{"compound": "CsScS2", "space_group": "P63/mmc", "method": "LDA", "remark": "without LO-TO splitting", "highest zone-center phonon frequency [cm-1]": 370}
{"compound": "hexagonal C1 Ti6 Zn2", "space_group": "#189", "method": "MACE-MPA-0 (machine-learned potential)", "remark": "without LO-TO splitting", "highest zone-center phonon frequency [cm-1]": 272}
{"compound": "tetragonal rubidium tetrafluorozincate", "space_group": "#139", "system": "on the lattice of Rb2CdF4", "method": "HSE06", "remark": "doubtful: two programs disagree under PBEsol; without LO-TO splitting", "highest zone-center phonon frequency [cm-1]": 406}
{"compound": "monoclinic Ag1 Al1 O8 Te2", "space_group": "#12", "method": "MACE-MPA-0 (machine-learned potential)", "remark": "without LO-TO splitting", "highest zone-center phonon frequency [cm-1]": 789}
{"compound": "Rb2NaRhI4Br2", "space_group": "C2/m", "system": "at 1 GPa", "method": "PBEsol", "remark": "without LO-TO splitting", "highest zone-center phonon frequency [cm-1]": 252}
{"compound": "FeAl", "space_group": "Imma", "system": "at 2 GPa", "method": "r2SCAN", "remark": "without LO-TO splitting", "highest zone-center phonon frequency [cm-1]": 389}
{"compound": "rhombohedral As2 In4 P1 Sb1", "space_group": "#160", "method": "GFN1-xTB (tight binding)", "remark": "without LO-TO splitting", "highest zone-center phonon frequency [cm-1]": 326}
{"compound": "NiS2", "space_group": "P-3m1", "method": "r2SCAN+rVV10", "remark": "without LO-TO splitting", "highest zone-center phonon frequency [cm-1]": 364, "observed": "NiS2 (Pa-3): highest zone-centre phonon = 490 cm⁻¹ (Raman)"}